First-principles data

Mg₁₄CdZnO₁₆ (P4/mmm) / r²SCAN / ε(0) 11.7
RbKS (Pnma) / r2SCAN and r2SCAN+rVV10 / ε(0) 7.6
Ca₃UO₆ (R-3) / r²SCAN / ε(0) 9.5
Sr₃Mn₂TaO₉ (P-3m1) / r2SCAN+U and HSE06 / ε(0) 30.2
Sr₂LaGaO₅ (Fmmm) / r²SCAN / ε(0) 41.9
BaZrS3 (Pm-3m) / r2SCAN and r2SCAN+rVV10 / ε(0) 228.0 [experiment: BaZrS3 (distorted perovskite (GdFeO3 type), Pnma): static permittivity = 80 (single crystal, impedance spectroscopy)]
SrGe2O5 (P-1) / r²SCAN / ε(0) 11.8
Sr₂MgP₂ (Ibam) / r2SCAN and r2SCAN+rVV10 / ε(0) 15.8
ZnIr2S4 (Fd-3m) / r²SCAN / ε(0) 11.7
Ag₃Sc₃TiSe₈ (R-3m) / r²SCAN / ε(0) 49.9
SrCu₃Zr₄O₁₂ (Im-3) / r2SCAN and HSE06 / ε(0) 25.3
SrScS₂F (P4/mmm) / r²SCAN / ε(0) 29.9
YHSe (P-6m2) / r²SCAN / ε(0) 13.8
BaVO₂(PO₄) (P2₁/c) / r²SCAN / ε(0) 12.2
Pb2CdUO6 (P21/c) / r²SCAN / ε(0) 40.0
K3SiTe3 (C2/m) / r2SCAN and r2SCAN+rVV10 / ε(0) 7.9
MgW₄O₁₂ (P1) / r2SCAN+U and HSE06 / ε(0) 39.2
SnBS₃ (P2₁/c) / r2SCAN and r2SCAN+rVV10 / ε(0) 18.6
Zn₃In₂O₆ (R3m) / r²SCAN / ε(0) 13.5
MnPtHfO6 (P42nm) / r2SCAN+U and HSE06 / ε(0) 16.8
Zn2SnSiN4 (Pmn21) / r²SCAN / ε(0) 10.5
FeTaMoO₆ (P4₂nm) / r2SCAN+U and HSE06 / ε(0) 56.1
reznitskyite (CaMgVO₄F) / r²SCAN / ε(0) 11.7
β-LiUO₂(AsO₄) (P-1) / r²SCAN / ε(0) 8.2
orthorhombic CaSnO₃ / r²SCAN / ε(0) 16.3 [experiment: static permittivity = 14 (ceramic)]
Cd2Os2O7 (Fd-3m) / r2SCAN and HSE06 / ε(0) 23.1
SrMg₂MoN₄ (Pmn2₁) / r²SCAN / ε(0) 10.7
Ba₂Sr(BO₃)₂ (C2/m) / r²SCAN / ε(0) 12.6
Mg₃IrO₆ (R-3) / r2SCAN and HSE06 / ε(0) 15.2
LiRhF₆ (R-3) / r2SCAN and HSE06 / ε(0) 6.1
LaAu5S4 (P-1) / r²SCAN / ε(0) 18.5
AgTiF₆ (P-1) / r2SCAN and HSE06 / ε(0) 9.2